Simulation summary

Bi2Si3O9 in P6_3/m, iron dopant on a silicon site (Fe_Si), 1 in 6 by GW (G₀W₀@r2SCAN) (remark: doubtful) => computed widest band gap in the vicinity of the Fermi level 2.378 eV
Ga5P4Sb in Cm, neutral Sb-on-P antisite (site 4 of 4), 30-atom cell by DFT-HSE06 => computed widest band gap in the vicinity of the Fermi level 0.618 eV, computed ε(lowest unoccupied) − ε(highest occupied) 0.618 eV
bismuth tantalate in P-1, niobium dopant on a bismuth site (Nb_Bi) (site 1 of 2), 1 in 4 by DFT-PBEsol => computed widest band gap in the vicinity of the Fermi level 2.449 eV, computed ε(lowest unoccupied) − ε(highest occupied) 0.114 eV [experimental value: undoped BiTaO4 (P-1): band gap 2.77 eV (powder, UV-visible diffuse reflectance)]
MgHg4Zn3S8 in P3m1, neutral sulfur-site vacancy (V_S) (site 2 of 8), 48-atom cell by DFT-HSE06 => computed widest band gap in the vicinity of the Fermi level 1.163 eV, computed ε(lowest unoccupied) − ε(highest occupied) 1.163 eV
cubic gallium arsenide by DFT-HSE06 => computed widest band gap in the vicinity of the Fermi level 1.531 eV, computed ε(lowest unoccupied) − ε(highest occupied) 1.531 eV [experimental value: band gap 1.43 eV (bulk)]
BSi2P in I-42d, gallium dopant on a boron site (Ga_B), 1 in 10 by vdW-DF3-opt1 => computed widest band gap in the vicinity of the Fermi level 0.332 eV, computed ε(lowest unoccupied) − ε(highest occupied) 0.332 eV
CdZn7S5Se3 in P3m1, Sb substituting for S (site 2 of 5), 1 in 15 by DFT-HSE06 (remark: doubtful: the k-mesh, or the interpolation on it, may be too coarse) => computed widest band gap in the vicinity of the Fermi level 2.059 eV, total spin moment per cell 0.000 Bohr magnetons, maximum local spin moment 0.000 Bohr magnetons
Sr2CoZnO2Se2 in Cm, neutral Co vacancy, 32-atom cell by r2SCAN0 (remark: doubtful: the moment doesn't fit the electron count, so bands are partly filled on this k-mesh) => computed widest band gap in the vicinity of the Fermi level 2.643 eV, computed ε(lowest unoccupied) − ε(highest occupied) 0.000 eV, total spin moment per cell 2.5 Bohr magnetons, maximum local spin moment 2.446 Bohr magnetons
beryllium diphosphide in C2/c, cobalt dopant on a phosphorus site (Co_P) (site 1 of 5), 1 in 48 by DD-RSH-CAM (remark: doubtful: the step to a band edge, which was taken from another method's bands, may not hold here) => computed widest band gap in the vicinity of the Fermi level 1.417 eV, computed ε(lowest unoccupied) − ε(highest occupied) 1.417 eV
AgCu2PS4 in Pmn21, C substituting for S (site 1 of 3), 1 in 16 by DFT-PBEsol (remark: doubtful: the moment doesn't fit the electron count, so bands are partly filled on this k-mesh) => computed widest band gap in the vicinity of the Fermi level 1.000 eV, computed ε(lowest unoccupied) − ε(highest occupied) 0.000 eV
β-cuprous aluminum tetrachloride, bromine dopant on a chlorine site (Br_Cl) (site 1 of 4), 1 in 16 by r2SCANh => computed widest band gap in the vicinity of the Fermi level 4.077 eV, computed ε(lowest unoccupied) − ε(highest occupied) 4.077 eV [experimental value: undoped CuAlCl4 (P-42c): optical gap 4.39 eV (powder, diffuse reflectance)]
Y6Mn2Al2PS13 in P1 by evGW0@r2SCAN (remark: not the ground state; doubtful) => computed widest band gap in the vicinity of the Fermi level 1.383 eV, computed ε(lowest unoccupied) − ε(highest occupied) 0.970 eV
AlB4P3As2 in R3m, Ge substituting for P (site 1 of 3), 1 in 12 by DFT-HSE06 => computed widest band gap in the vicinity of the Fermi level 0.895 eV, computed ε(lowest unoccupied) − ε(highest occupied) 0.000 eV
NaRhSe2 in R-3m, neutral Se-on-Rh antisite, 28-atom cell by AM05 => computed widest band gap in the vicinity of the Fermi level 0.566 eV, computed ε(lowest unoccupied) − ε(highest occupied) 0.000 eV
La2Y3LuO9 in P3m1 by DFT-PBEsol => computed widest band gap in the vicinity of the Fermi level 3.952 eV, computed ε(lowest unoccupied) − ε(highest occupied) 3.952 eV
Tl2InTiCl6 in R-3, manganese dopant on a titanium site (Mn_Ti), 1 in 4 by HSE12 (remark: doubtful: the k-mesh, or the interpolation on it, may be too coarse) => computed widest band gap in the vicinity of the Fermi level 2.084 eV, computed ε(lowest unoccupied) − ε(highest occupied) 0.449 eV
La2NbO5 in I4/m, tantalum dopant on a niobium site (Ta_Nb), 1 in 4 by r2SCAN+rVV10 => computed widest band gap in the vicinity of the Fermi level 2.002 eV, computed ε(lowest unoccupied) − ε(highest occupied) 2.002 eV
Mg2Pb4S3Se3 in P1 by DFT-PBEsol => computed widest band gap in the vicinity of the Fermi level 0.450 eV, computed ε(lowest unoccupied) − ε(highest occupied) 0.450 eV
La2MoO6 in I41/acd by rVV10 => computed widest band gap in the vicinity of the Fermi level 2.711 eV, computed ε(lowest unoccupied) − ε(highest occupied) 2.711 eV [experimental value: optical gap 3.65 eV (at an unstated temperature, by reflection spectroscopy, on a powder)]
Hf3TiS5Se3 in Cm, antimony dopant on a selenium site (Sb_Se) (next to 2 Hf and 1 Ti), 1 in 9 by optB88-vdW => computed widest band gap in the vicinity of the Fermi level 0.322 eV, computed ε(lowest unoccupied) − ε(highest occupied) 0.000 eV
MgPb2Se3 in P-3m1, bismuth dopant on a selenium site (Bi_Se) (next to 6 Pb), 1 in 12 by DFT-HSE06 => computed widest band gap in the vicinity of the Fermi level 0.538 eV, computed ε(lowest unoccupied) − ε(highest occupied) 0.000 eV
CdHg3Zn4S8 in P3m1, neutral sulfur-site vacancy (V_S) (site 6 of 8), 48-atom cell by r2SCAN0 => computed widest band gap in the vicinity of the Fermi level 2.003 eV, computed ε(lowest unoccupied) − ε(highest occupied) 2.003 eV
Pb3SSeTe in P3m1, neutral Pb-on-Te antisite (site 1 of 2), 36-atom cell by N12-SX (remark: doubtful: the moment doesn't fit the electron count, so bands are partly filled on this k-mesh) => computed widest band gap in the vicinity of the Fermi level 0.230 eV, computed ε(lowest unoccupied) − ε(highest occupied) 0.000 eV, total spin moment per cell 1 Bohr magnetons, maximum local spin moment 0.176 Bohr magnetons
Cd3SSe2 in P31m by PBEsol+D3 => computed widest band gap in the vicinity of the Fermi level 0.605 eV, computed ε(lowest unoccupied) − ε(highest occupied) 0.605 eV
Ga2B3N5 in Cm, neutral nitrogen-site vacancy (V_N) (site 5 of 5), 30-atom cell by DD-PBE0 (remark: doubtful: a hybrid seldom loses a moment, so this one has probably kept a false state from its start) => computed widest band gap in the vicinity of the Fermi level 2.390 eV, computed ε(lowest unoccupied) − ε(highest occupied) 0.000 eV, total spin moment per cell 0.000 Bohr magnetons, maximum local spin moment 0.000 Bohr magnetons
CZTSe in I-42m, gallium dopant on a copper site (Ga_Cu), 1 in 10 by optPBE-vdW => computed widest band gap in the vicinity of the Fermi level 0.298 eV, computed ε(lowest unoccupied) − ε(highest occupied) 0.000 eV [experimental value: undoped Cu2ZnSnSe4 (I-4): band gap 1.0 eV]
ZrRhAs in F-43m, neutral zirconium-site vacancy (V_Zr), 24-atom cell by DFT-PBEsol => computed widest band gap in the vicinity of the Fermi level 0.790 eV, computed ε(lowest unoccupied) − ε(highest occupied) 0.000 eV
La2H2Cl3I in P3m1, neutral interstitial lanthanum (La_i), 32-atom cell by HSE06+D3(BJ) (remark: doubtful: the cells may differ in a second way, such as a distortion that only some of them made, so their differences needn't come from the stated change) => computed widest band gap in the vicinity of the Fermi level 3.483 eV
potassium uranate in I4/mmm by mBEEF => computed widest band gap in the vicinity of the Fermi level 2.160 eV, computed ε(lowest unoccupied) − ε(highest occupied) 2.160 eV
YAlN2 in P-4m2, neutral yttrium-site vacancy (V_Y), 32-atom cell by DFT-HSE06 => computed widest band gap in the vicinity of the Fermi level 0.651 eV, computed ε(lowest unoccupied) − ε(highest occupied) 0.651 eV, total spin moment per cell 3 Bohr magnetons, maximum local spin moment 0.559 Bohr magnetons
Rb4CuSi2O7 in P-1, neutral Rb vacancy (11-fold site), 28-atom cell by DFT-HSE06 (remark: doubtful) => computed widest band gap in the vicinity of the Fermi level 3.194 eV
Cd4Zn4Se7Te in P3m1 by HSEsol => computed widest band gap in the vicinity of the Fermi level 0.582 eV, computed ε(lowest unoccupied) − ε(highest occupied) 0.582 eV